Computed values

Formula; Symmetry; System; Method; Remark; Result; experiment
trigonal Sc₂TiO₃; #164; -; MACE-MPA-0 (machine-learned potential); without LO-TO splitting; highest-frequency Γ mode without LO–TO splitting 420 cm-1; -
DyPdCu3Au; R3m; -; MACE-MPA-0 (machine-learned potential); -; bulk modulus K 106 GPa; -
rhombohedral Al₇As₃Sb₄; #160; -; HSE06 hybrid DFT; doubtful: it includes the strain energy of another functional's geometry; E_form -0.40 eV atom⁻¹; -
tetragonal Zn₂GeO₄ (zinc germanate); #122; at a pressure of 2.5 GPa; SevenNet-l3i5 (machine-learned potential); -; cell volume per atom 12.3 Å³/atom; Zn2GeO4 (R-3) at ambient pressure: volume 13.41 Å³/atom (diffraction)
Li3AcSb2; P-3m1; -; SevenNet-l3i5 (machine-learned potential); -; bulk modulus K 39 GPa; -
triclinic C₃₄H₅₄Te₂; #2; -; HSE06+D3; -; me* 3.97 m_0; -
cubic HfFe₄Cu; #216; -; DFT-LDA; -; magnetization M 0.85 μB/atom; -
triclinic C₂₀H₁₀F₈O₄; #2; -; rVV10; -; cell volume per atom 10.4 Å³/atom; volume 11.25 Å³/atom (203 K, diffraction)
rhombohedral CsInI₃; #167; using the CsInBr₃ cell parameters; DFT-LDA; -; theoretical bandgap 0.00 eV; -
monoclinic GeS₃; #11; at a pressure of 1.5 GPa; r2SCAN+rVV10; -; cell volume per atom 20.3 Å³/atom; -
trigonal Ni₅Cu₄Sn₂Sb; #156; -; r2SCAN meta-GGA; -; E_form 0.04 eV atom⁻¹; -
cubic Rb₂NbI₆; #225; -; r2SCAN meta-GGA; -; cell volume per atom 42.2 Å³/atom; -
tetragonal Sc₅Al₃; #123; -; r2SCAN meta-GGA; -; near-Fermi-level density of states (DOS, window half-width ≈ 0.2 eV) 0.769 states/eV per atom; -
cubic BaSrScFeO₆; #216; using the BaSrScTiO₆ cell parameters; HSE06 hybrid DFT; -; magnetization M 0.30 μB/atom; -
triclinic Pt₇Co₄; #2; -; DFT-LDA; -; theoretical bandgap 0.00 eV; -
Ca2Cu6P5; I4/mmm; -1.6% biaxial strain in the (001) plane; DFT-LDA; -; theoretical bandgap 0.00 eV; unstrained Ca2Cu6P5 (I4/mmm): band gap 0 eV (a metal, no gap)
monoclinic Cd₆S₄SeTe; #8; -; r2SCAN meta-GGA; -; "cell length a 22.15 Å; lattice parameter b 4.269 Å; c lattice constant 7.377 Å; ρ_calc 5.092 g/cc; mean nearest-neighbour (NN) spacing 2.574 Å; interaxial angle β in the conventional cell 109.3 degrees"; -
tetragonal Co₂HfSi₂; #139; uniaxial [110] strain of +3%; DFT-LDA; -; near-Fermi-level density of states (DOS, window half-width ≈ 0.2 eV) 0.612 states/eV per atom; -
triclinic CuGe₂O₅; #2; -; r2SCAN meta-GGA; -; magnetization M 0.12 μB/atom; -
YCu3B2; P6/mmm; -; vdW-DF2; -; min. optical phonon freq. at Γ (imag. as negative) 120.8 cm-1; -
NiAg2Cu4; R3m; at 5 GPa; r2SCAN meta-GGA; -; cell volume per atom 12.7 Å³/atom; -
monoclinic Mg₆Te₅Se; #12; -; HSE06 hybrid DFT; doubtful; me* 0.22 m_0; -
trigonal VSn₂PtS₈; #164; spins antiparallel between neighbouring (0001) planes; r2SCAN+rVV10; -; "ρ_calc 4.939 g/cc; mean nearest-neighbour (NN) spacing 2.476 Å"; -
tetragonal LuPt₃Ge; #99; -; MACE-MPA-0 (machine-learned potential); -; "VRH shear modulus G 21.63 GPa; VRH Young's modulus 59.03 GPa; elastic stiffness coefficient c11 128.1 GPa; elastic stiffness coefficient c12 68.22 GPa; elastic stiffness coefficient c13 40.36 GPa; elastic stiffness coefficient c33 108.0 GPa"; -